Bi4Ge3O12 [I-43d] by HSE06 -> atomic volume 15.7 Å3/atom; vs experiment: volume = 15.34 Å³/atom (diffraction)
Li2LuYO4 [P2_1/m, #11] by HSE06 -> calculated bandgap 6.28 eV
VMnNi6 [P4/mmm, #123] by r2SCAN+rVV10 -> net magnetic moment μ 0.65 μ_B/atom
cristobalite-type PON [I2_12_12_1, #24] by PBE -> atomic volume 13.0 Å3/atom
Ag3Co2F7 [P1, #1] by r2SCAN+U -> formation energy per atom -1.75 eV/atom
cubic perovskite PbHfO3 by HSE06 -> calculated bandgap 3.50 eV; vs experiment: PbHfO3 (perovskite, Pbam): band gap = 3.4 eV (optical measurement)
Co7Pt [Fm-3m] by r2SCAN -> net magnetic moment μ 1.73 μ_B/atom
Ti4C3N [Pm-3m, #221] by r2SCAN -> bulk modulus 274 GPa
Ni2MnO4 [C2/m, #12] by r2SCAN+U -> net magnetic moment μ 0.00 μ_B/atom
YNiSi2 [Cmcm, #63] by r2SCAN -> net magnetic moment μ 0.00 μ_B/atom
Y7Te8Br5 [Cm] by r2SCAN+rVV10 -> atomic volume 37.6 Å3/atom
LiBaP [P-6m2, #187] by r2SCAN+rVV10 -> formation energy per atom -1.08 eV/atom
Os2MnSb [Fm-3m, #225] by r2SCAN -> density ρ 15.22 g/cc, formation energy with respect to competing phases 319 meV atom⁻¹, cohesive energy 5.30 eV/atom, density of states at the Fermi energy 0.39 per eV per atom
Ca2CoZr2O7 [C2/c, #15] by r2SCAN+U -> formation energy per atom -3.16 eV/atom
OsO2 [P42/mnm] by PBE -> modulus of rigidity 101 GPa, elastic modulus 270 GPa
Na2PO3 [P-31m, #162] by r2SCAN -> atomic volume 11.9 Å3/atom
K2TiS3 [Cmcm, #63] by HSE06 -> calculated bandgap 2.05 eV
Cs2CrCl6 [I4/mmm, #139] by r2SCAN+U -> density ρ 3.24 g/cc, formation energy with respect to competing phases 59 meV atom⁻¹
YAu2 [I4/mmm, #139] by PBE -> atomic volume 21.3 Å3/atom
CuAuO2 [R-3m] by r2SCAN -> formation energy per atom -0.47 eV/atom
LiNiCr4S8 [F-43m, #216] by r2SCAN -> formation energy per atom -1.00 eV/atom
CaPtO3 [Cmcm, #63] by r2SCAN -> density ρ 8.23 g/cc, formation energy with respect to competing phases -16 meV atom⁻¹, cohesive energy 5.05 eV/atom
Na6BiH2Br [P4/mmm] by r2SCAN -> optical dielectric constant calculated with r2SCAN 5.27
HgAu2S2 [P41212] by r2SCAN with spin-orbit coupling -> Rashba parameter at the conduction band minimum (r2SCAN) 0.26 eV Å, fraction of the CBM spin texture along a single axis (r2SCAN) 65 %, overall uniaxial spin fraction at the conduction band minimum in r²SCAN 65 %, valence-band-edge valley splitting calculated with r²SCAN 0.000 meV
MnPdF6 [P312] by r2SCAN+U -> formation energy per atom -2.05 eV/atom
Cs2CuO2 [I4/mmm, #139] by HSE06 -> net magnetic moment μ 0.00 μ_B/atom
Li4CdN2 [Immm, #71] by r2SCAN -> calculated bandgap 0.86 eV
TlSc5S8 [C2/m, #12] by HSE06 -> calculated smallest valence-to-conduction band separation at the same k-point 2.65 eV
Lu4B2O9 [P1, #1] by PBE0 -> calculated bandgap 6.89 eV
BaCrO2 [Cmcm, #63] by r2SCAN+U+rVV10 -> largest atomic magnetic moment 2.86 Bohr magnetons, saturation magnetisation μ_0M_s 0.00 T, energy advantage of parallel spin alignment over the best alternative arrangement -132 meV per magnetic atom
Ba2Cu(PO4)2 [C2/m] by r2SCAN -> density ρ 4.21 g/cc, formation energy with respect to competing phases -12 meV atom⁻¹, cohesive energy 5.56 eV/atom
sulvanite-type Cu3TaSe4 [P-43m, #215] by r2SCAN -> energy released on O2 uptake 5.74 eV per molecule, first-step O2 uptake by mass 5.8 %